NiAs-type NiBi: calculated and measured properties

### Lattice constant a
| source | value | notes |
|---|---|---|
| experiment | 4.07 Å | anti-NiAs type, 298 K |
| DFT-r2SCAN | 4.122 Å | calculated |
| DFT-PBEsol | 4.105 Å | calculated |
| DFT-PBE | 4.181 Å | calculated |

### Formation energy
| source | value | notes |
|---|---|---|
| experiment | -7.4 kJ/mol, or -0.03835 eV/atom | formation enthalpy, 298.15 K, solution calorimetry in liquid Bi |
| experiment | -1.85 kcal/mol, or -0.0401 eV/atom | formation enthalpy, 298 K |
| experiment | -7.8 kJ/mol, or -0.0404 eV/atom | formation enthalpy |
| experiment | -7.41 kJ/mol, or -0.0384 eV per atom | formation enthalpy, at 298 K, by solution calorimetry |
| DFT-r2SCAN | 0.024 eV/atom | calculated |
| DFT-PBEsol | -0.051 eV/atom | calculated |
| MACE-MPA-0 (machine-learned potential) | -0.036 eV/atom | calculated |
| PET-OMat-S (machine-learned potential) | -0.006 eV/atom | calculated |
| the RPA on formation and cohesion (on r2SCAN's orbitals) | -0.052 eV/atom | calculated |
| SevenNet-l3i5 (machine-learned potential) | -0.034 eV/atom | calculated |
| r2SCAN+rVV10 | 0.002 eV/atom | calculated |
| DFT-PBE | -0.018 eV/atom | calculated |

### Superconducting temperature
| source | value | notes |
|---|---|---|
| experiment | 4.2 K | half of normal resistance lost |
| experiment | 4.25 K | B8_1 |
| experiment | 4.3 K | - |
| experiment | 4.26 K | NiAs type |
| DFT-r2SCAN | 0 K | calculated |
| PBEsol + SOC | 0 K | calculated |